Computed values

* Ruddlesden–Popper Sr3Ti2O7 [I4/mmm], Sb_{Ti}, 1 out of 8: hybrid DFT (HSE06) (remark: doubtful: the run may have ended in a false, metastable or unconverged electronic or spin state) theoretical largest gap near EF 3.350 eV, cell spin magnetic moment 0.000 μB, maximum site-projected spin moment 0.000 μB; vs lab value: undoped Sr3Ti2O7 (I4/mmm): band gap = 3.22 eV (powder, photoelectrochemical photocurrent spectrum)
* La2HfO5 [C2/c]: HSEsol theoretical largest gap near EF 4.775 eV, theoretical occupied-unoccupied gap 4.775 eV
* Ba2Zn2GeSn [P-6m2]: DFT (r2SCAN) average DOS within approximately ±0.4 eV of the Fermi level 0.296 states/eV per atom
* KAg3Cl2F4 [Cmmm]: DFT (r2SCAN) (remark: doubtful) crystallographic density Dx 4.305 g/cc, average nearest-neighbor distance ⟨dNN⟩ 2.274 Å, lattice parameter along the a axis 8.904 Å, unit-cell edge length b 12.03 Å, lattice constant c 3.672 Å, average distance from F to its 2 nearest neighbors 2.307 Å
* Pu2O2ICl [P4mm]: PBEsol+U (remark: doubtful) theoretical Eg 0.00 eV
* Na2YScSe4 [P2/m]: r²SCAN+D3(BJ) εs 14.1
* Pt5In [P-62m], Co_{Pt} (next to 3 In and 9 Pt), 20% Co substitution: PBEsol+DMFT largest persistent d-electron local moment in the paramagnet 1.748 μB, maximum instantaneous local moment of a d shell 1.916 μB
* TiNb6Ga [Amm2], Hf_{Ti}, 1 out of 4: DFT (r2SCAN) ΔE_sub 0.17 eV
* 3R-silver gallium oxide: DFT (r2SCAN) lattice parameter along the a axis 2.984 Å, lattice constant c 18.63 Å; vs lab value: a = 2.991, c = 18.555 Å (3-layer polytype, powder XRD)
* SrHSBr(11-20) slab [P63mc], 7.0-Å-thick slab: DFT (PBEsol) EA 2.09 eV
* In5Ga3Se5S3 [P3m1], neutral S-on-Ga antisite (site 3 of 3), 48-atom cell, from the pure elements: r²SCAN+D3(BJ) defect formation enthalpy ΔHf 2.46 eV
* VPt2Pd [P4/mmm], neutral Vac_{Pd}, 32-atom supercell, elemental reference states: r²SCAN+rVV10 defect formation enthalpy ΔHf 1.78 eV
* HgSe (mercury selenide) [Pnma]: HSE06+D3(BJ) theoretical Eg 1.79 eV; vs lab value: HgSe (F-43m): band gap = 0.0 eV (zero-gap material)
* CdHg2Zn2Te5(100) slab [I-4m2], 6.7-Å-thick slab: DFT (LDA) ionisation energy 5.14 eV
* PbSn3S4 [Pm], neutral V_{S} (site 2 of 4), 32-atom supercell, elemental reference states: hybrid DFT (HSE06) (remark: doubtful: it includes the strain energy of another functional's geometry) defect formation enthalpy ΔHf 1.98 eV
* tolovkite (IrSbS) [P213], (001) surface, 15.1-Å-thick slab: hybrid DFT (HSE06) ionisation energy 5.35 eV
* CdSb2 [I4122], neutral Cd_{i}, 24-atom supercell: DFT (PBEsol) average DOS within approximately ±0.4 eV of the Fermi level 0.259 states/eV per atom
* Sr2PdGa10 [I4/mmm], (101) surface, 12.9 Å film: vdW-DF2 (remark: doubtful) average DOS within approximately ±0.2 eV of the Fermi level 0.352 states/eV per atom
* Ir4Co5 [I4/mmm]: PBEsol+DMFT largest persistent d-electron local moment in the paramagnet 0.614 μB, maximum instantaneous local moment of a d shell 1.579 μB, mass enhancement factor 1.661
* Ga3P2As [P3m1], Sn_{Ga} (site 2 of 6), 1 out of 24: PBEsol+D3(BJ) (remark: doubtful) cell spin magnetic moment 0.002 μB, maximum site-projected spin moment 0.000 μB
* CdAs2 (cadmium diarsenide) [P41212], (001) surface, 10.3-Å-thick slab: DFT (r2SCAN) surface energy γ 0.35 J/m²
* BaAuSn3 [I4mm], Cd_{Au}, 1 out of 5: DFT (LDA) average DOS within approximately ±0.4 eV of the Fermi level 0.345 states/eV per atom
* Cd4Hg2Se5Te [Cm], neutral V_{Hg} (next to 3 Se and 1 Te), 36-atom supercell, elemental reference states: revTPSS (remark: doubtful: it includes the strain energy of another functional's geometry) defect formation enthalpy ΔHf 1.75 eV
* Zr2MoGe2 [P4/mbm]: hybrid DFT (HSE06) average DOS within approximately ±0.4 eV of the Fermi level 0.267 states/eV per atom